First-principles data

AlInN2 (I4_1/amd) was studied in HSE06@PBE, where its theoretical band gap equals 2.39 eV. When Al0.5In0.5N (alloy, wurtzite, P63mc) is measured, the optical gap is 2.56 eV (film, sputtered on sapphire, degenerate n-type 10^20-10^21 cm-3, Burstein-Moss shifted).
Within PBE, tetragonal Ba122 (I4/mmm) (-1.5% biaxial strain in the (001) plane, other dimensions held) (remark: doubtful) is found to have a theoretical band gap of 0.00 eV. Experiment gives unstrained BaFe2As2 (phase not stated) a band gap of 0 eV (a metal, no gap).
Within PET-OMat-S (machine-learned potential), Mo2VN3 (P-6m2) is found to have a cell volume per atom of 9.6 Å³ per atom.
Within PBEsol, Ga2MnTi (Cmmm) is found to have a unit cell dimension a of 5.359 Å, a cell length b of 10.82 Å, a c lattice constant of 3.876 Å, a calculated density of 7.162 g cm⁻³ and a mean nearest-neighbor separation of 2.637 Å.
Within MACE-MPA-0+D3(BJ) (machine-learned potential), GaAlNP (P3m1) is found to have a VRH shear modulus G of 40.94 GPa, a polycrystalline Young's modulus (Hill) of 107.1 GPa, a single-crystal elastic constant C11 of 141.3 GPa, a single-crystal elastic constant C12 of 66.36 GPa, a single-crystal elastic constant C13 of 57.72 GPa and a single-crystal elastic constant C33 of 197.7 GPa.
Zn2CdMgS4 (Pm) was studied in rSCAN (remark: doubtful: it includes the strain energy of another functional's geometry), where its enthalpy of formation equals -1.08 eV atom⁻¹.
A sheet of SnSSe was studied in r²SCAN, where its mean 2D Young's modulus equals 68.68 N/m.
Within PBEsol, In2AsSb (P-4m2) is found to have a mean nearest-neighbor separation of 2.703 Å, a unit cell dimension a of 4.462 Å, a c lattice constant of 6.305 Å and an average In-site bond length (4 nearest neighbors) of 2.733 Å.
Within PBEsol, Heusler MnCo2Sb (Fm-3m) is found to have a calculated density of 9.379 g cm⁻³, a mean nearest-neighbor separation of 2.568 Å, a unit cell dimension a of 5.931 Å and an average Sb-site bond length (8 nearest neighbors) of 2.568 Å.
Within PET-MAD-S 1.6 (machine-learned potential), NbGe (Fm-3m) is found to have a bulk modulus B_0 of 124 GPa.
Co8Ta3Ti (P-4m2) (-3% biaxial strain in the (001) plane) was studied in PBEsol, where its strain perpendicular to the (001) plane equals 2.923 %.
SnGeO4 (P-42_1m) was studied in GW (G₀W₀@PBE), where its theoretical lowest direct bandgap equals 1.956 eV.
SnZnCu2STe3 (P1) was studied in CHGNet 0.3.0 (machine-learned potential), where its cell volume per atom equals 27.1 Å³ per atom.
Within PBEsol, AlBN2 (P-4m2) (-1% biaxial strain in the (100) plane) (remark: doubtful) is found to have a hole effective mass m_h* harmonically averaged over directions of 0.731 mₑ.
Within PBE, Sn3Ni3Ti2Hf (Imm2) (-0.8% uniaxial strain along [001]) is found to have a cell volume per atom of 18.0 Å³ per atom.
calcium metagermanate perovskite (Pnma) was studied in PBE, where its cell volume per atom equals 10.8 Å³ per atom. In experiments on it, the volume is 10.32 Å³/atom (diffraction).
SnMgGe2As4 (Cm) was studied in r2SCAN+rVV10 (remark: doubtful: it includes the strain energy of another functional's geometry), where its enthalpy of formation equals 0.10 eV atom⁻¹.
BeMgO2 (P3m1) was studied in PBEsol, where its single-crystal elastic constant C33 equals 300.0 GPa, its single-crystal elastic constant C44 equals 46.46 GPa, its Poisson's ratio (Hill) equals 0.341, its speed of sound (longitudinal, polycrystalline) equals 8.799 km s⁻¹, its v_t (polycrystal) equals 4.317 km s⁻¹ and its Debye temperature (elastic) equals 683.4 K.
Ga4TeSe2S (P3m1) was studied in PBE+D3(BJ), where its cell volume per atom equals 25.1 Å³ per atom.
Within LDA, Al2Ru (P4/mmm) is found to have a cell volume per atom of 16.2 Å³ per atom.
Within r2SCAN+D4, γ-GaSe (R3m) (+1.5% biaxial strain in the (0001) plane) is found to have a cell volume per atom of 25.2 Å³ per atom. Experiment gives unstrained GaSe (P63/mmc) a volume of 24.13 Å³/atom (diffraction).
CoPdOS (R3m) (+2.4% uniaxial strain along [0001]) was studied in r²SCAN (remark: doubtful), where its DOS within ~0.2 eV of E_F equals 0.280 states/eV per atom.
AgRbGeF6 (P3m1) (+1.6% uniaxial strain along [0001], other dimensions held) was studied in LDA, where its theoretical band gap equals 2.68 eV.
Within vdW-DF-C09, B2 MoW is found to have a bulk modulus B_0 of 308 GPa.